{"compound": "AlCo4CuSe8", "space_group": "F-43m", "system": "-1.5% uniaxial strain along [111]", "method": "PBE0", "calculated smallest direct gap [eV]": 2.333}
{"compound": "Y3BiO4Se2", "space_group": "Amm2", "method": "PBE0@PBE", "calculated smallest direct gap [eV]": 3.767}
{"compound": "AsGaInP", "space_group": "P-4m2", "system": "+1.5% biaxial strain in the (001) plane, other dimensions held", "method": "GGA-PBEsol", "calculated smallest direct gap [eV]": 0.205}
{"compound": "As2Se4Sn", "system": "free-standing 2D crystal", "method": "HSE", "remark": "doubtful: the step to a band edge, which was taken from another method's bands, may not hold here", "calculated smallest direct gap [eV]": 0.406}
{"compound": "GeO4Sn3", "space_group": "Cm", "system": "at 4 GPa", "method": "HSE06@PBE", "calculated smallest direct gap [eV]": 2.269}
{"compound": "Al4SSe3", "space_group": "P3m1", "system": "on the lattice of Ga4Se3S", "method": "PBE+rVV10L", "calculated smallest direct gap [eV]": 1.790}
{"compound": "NbO4Y", "space_group": "P-4m2", "system": "at 5 GPa", "method": "r²SCAN", "calculated smallest direct gap [eV]": 2.541, "experiment": "NbO4Y (C2/c): optical gap 4.4 eV (at an unstated temperature, from Tauc plots of transmittance, on a single crystal)"}
{"compound": "ClNPbZn", "space_group": "P3m1", "method": "HSE06@PBE", "calculated smallest direct gap [eV]": 2.693}
{"compound": "brookite (O2Ti)", "system": "+3% biaxial strain in the (100) plane", "method": "GGA-PBEsol", "calculated smallest direct gap [eV]": 2.525, "experiment": "unstrained O2Ti (brookite, Pbca): band gap 3.2 eV"}
{"compound": "AlInSb2", "space_group": "P-4m2", "system": "at 4 GPa", "method": "r2SCAN+D3(BJ)", "calculated smallest direct gap [eV]": 1.456}
{"compound": "AlBN2", "space_group": "P-4m2", "system": "+1% biaxial strain in the (100) plane", "method": "PBEsol+D3", "calculated smallest direct gap [eV]": 2.874}
{"compound": "t-HfO2", "system": "+0.8% uniaxial strain along [100]", "method": "B3LYP", "calculated smallest direct gap [eV]": 6.663, "experiment": "unstrained HfO2 (monoclinic, P21/c): smallest direct gap 5.61 eV (powder, 300 K, diffuse reflectance)"}
{"compound": "AsGa", "space_group": "R-3m", "method": "LDA", "remark": "doubtful: the gap is so narrow that the bands may be crossed or inverted", "calculated smallest direct gap [eV]": 0.317, "experiment": "AsGa (F-43m): band gap 1.4 eV (300 K)"}
{"compound": "AsIn2Sb", "space_group": "P-4m2", "method": "r2SCAN0", "remark": "doubtful: the run may have ended in a false, metastable or unconverged electronic or spin state", "calculated smallest direct gap [eV]": 0.351, "experiment": "InAs0.50Sb0.50 (alloy, zinc blende, F-43m): band gap 0.11 eV (film, 5 K, magneto-infrared transmission)"}
{"compound": "Hf2O6SnSr", "space_group": "Amm2", "method": "GGA-PBEsol", "calculated smallest direct gap [eV]": 3.346}
{"compound": "β-cristobalite O2Si", "space_group": "I-42d", "system": "at 7.5 GPa", "method": "GW (G₀W₀@PBE)", "calculated smallest direct gap [eV]": 9.479, "experiment": "O2Si (P42/mnm) at ambient pressure: optical gap 8.75 eV (single crystal, 290 K, optical absorption threshold)"}
{"compound": "HfO6Pb2Ti", "space_group": "P4/mmm", "method": "HSE03", "calculated smallest direct gap [eV]": 2.609}
{"compound": "SeTeW", "system": "free-standing 2D crystal, +2% biaxial strain in its plane", "method": "WC", "calculated smallest direct gap [eV]": 1.264}
{"compound": "α-Si3N4", "space_group": "P31c", "method": "GGA-PBEsol", "calculated smallest direct gap [eV]": 4.719, "experiment": "optical gap 5.6 eV (powder, diffuse reflectance edge)"}
{"compound": "CdS", "space_group": "P63/mmc", "system": "+2% biaxial strain in the (11-20) plane", "method": "HSE06@PBE", "calculated smallest direct gap [eV]": 1.171, "experiment": "unstrained CdS (wurtzite, P63mc): band gap 2.5 eV (bulk)"}
{"compound": "gamma-CuI", "method": "PBE+D2", "calculated smallest direct gap [eV]": 1.267, "experiment": "band gap 2.95 eV (298 K)"}
{"compound": "Al2N5Sc2Y", "space_group": "R-3m", "method": "GGA-PBE", "calculated smallest direct gap [eV]": 1.411}
{"compound": "HfSnSi2O8", "space_group": "P2", "system": "-1% biaxial strain in the (010) plane", "method": "PBE0@PBE", "calculated smallest direct gap [eV]": 5.915}
{"compound": "Mg2ZnO3", "space_group": "P-3m1", "system": "-2% uniaxial strain along [0001]", "method": "HSE06@PBE", "calculated smallest direct gap [eV]": 5.239}
{"compound": "CaO6PbZr2", "space_group": "P4/mmm", "method": "GGA-PBE", "calculated smallest direct gap [eV]": 2.876}
{"compound": "HfO4Sn", "space_group": "Cmmm", "system": "+1% biaxial strain in the (001) plane", "method": "HSE06@PBE", "calculated smallest direct gap [eV]": 4.085}
{"compound": "HfO4Zr", "space_group": "Pc", "system": "-1.6% biaxial strain in the (001) plane", "method": "HSE06@PBE", "calculated smallest direct gap [eV]": 6.219}
{"compound": "CdSe", "system": "free-standing 2D crystal", "method": "GGA-PBE", "calculated smallest direct gap [eV]": 1.469}
{"compound": "InGa3Te2Se2", "space_group": "P3m1", "system": "-1% uniaxial strain along [0001]", "method": "r2SCAN+D3(BJ)-ATM", "calculated smallest direct gap [eV]": 0.546}
{"compound": "antifluorite Mg2Si", "method": "HSE06@PBE", "calculated smallest direct gap [eV]": 2.519, "experiment": "smallest direct gap 2.17 eV"}
{"compound": "O5TaV", "space_group": "Pmm2", "system": "+3% shear strain between [010] and [001]", "method": "GGA-PBE", "calculated smallest direct gap [eV]": 1.177}
{"compound": "magnesite (CMgO3)", "space_group": "R-3c", "method": "GW (G₀W₀@PBE)", "calculated smallest direct gap [eV]": 8.776}